First-principles data

Fe<sub>2</sub>MnGd<sub>2</sub> in No. 71 by MACE-MPA-0 (machine-learned potential) (remark: doubtful: it relaxed to a cell whose proportions differ from the given one's by over 8%; without LO-TO splitting) -> highest zone-center phonon 191 cm-1
In3GaAlN5 in R3m, No. 160 by GGA-PBEsol (remark: without LO-TO splitting) -> highest zone-center phonon 759 cm-1
tin monoxide in No. 31 by rev-vdW-DF2 (remark: doubtful: it relaxed to a cell whose proportions differ from the given one's by over 8%; without LO-TO splitting) -> highest zone-center phonon 440 cm-1
GaSc<sub>3</sub>O in No. 221, same cell size and shape as Sc<sub>3</sub>AlO by LDA (remark: without LO-TO splitting) -> highest zone-center phonon 526 cm-1
AlGa<sub>2</sub>InSb<sub>4</sub> in No. 111, under biaxial strain of -1% in the (001) plane by SevenNet-l3i5 (machine-learned potential) (remark: without LO-TO splitting) -> highest zone-center phonon 270 cm-1
Zn<sub>5</sub>MgS<sub>3</sub>Se<sub>3</sub> in No. 156 by MACE-MPA-0 (machine-learned potential) (remark: without LO-TO splitting) -> highest zone-center phonon 339 cm-1
V<sub>3</sub>B<sub>4</sub> in No. 71, +2% uniaxial deformation along [100], cell otherwise fixed by r²SCAN (remark: without LO-TO splitting) -> highest zone-center phonon 896 cm-1
PbGe2F6 in C2/m by GGA-PBEsol (remark: without LO-TO splitting) -> highest zone-center phonon 517 cm-1
carbon in No. 227, shear strain of +2.25% between the [001] and [110] directions by PET-OMAD-S (machine-learned potential) (remark: without LO-TO splitting) -> highest zone-center phonon 1325 cm-1 [experimental value: unstrained C (diamond, Fd-3m): highest zone-centre phonon = 1331 cm⁻¹ (Raman)]
AgPdO<sub>2</sub> in No. 47, under biaxial strain of -1% in the (001) plane by GGA-PBEsol (remark: without LO-TO splitting) -> highest zone-center phonon 541 cm-1
Ir<sub>2</sub>HfTi in No. 123 by SevenNet-l3i5 (machine-learned potential) (remark: without LO-TO splitting) -> highest zone-center phonon 232 cm-1
FeBaTeO<sub>6</sub> in No. 149 by r²SCAN (remark: without LO-TO splitting) -> highest zone-center phonon 691 cm-1
NbTl<sub>3</sub>O<sub>4</sub> in No. 44, under 4 GPa pressure by GGA-PBEsol (remark: without LO-TO splitting) -> highest zone-center phonon 837 cm-1
HfSn<sub>2</sub>SiO<sub>6</sub> in No. 146, -3% equibiaxial strain in (0001), other strain components zero by r2SCAN+rVV10 (remark: without LO-TO splitting) -> highest zone-center phonon 754 cm-1
LuCsO<sub>2</sub> in No. 194, same cell size and shape as RbLuO<sub>2</sub> by r2SCAN+D3(BJ)-ATM (remark: without LO-TO splitting) -> highest zone-center phonon 533 cm-1
wurtzite cadmium sulfide in No. 186, [1-100] axis strained uniaxially by -1.5% by HISS+SOC (remark: without LO-TO splitting) -> highest zone-center phonon 309 cm-1 [experimental value: CdS (F-43m): highest zone-centre phonon = 246 cm⁻¹ (film, 4.1 nm, 100 K, in situ resonant Raman)]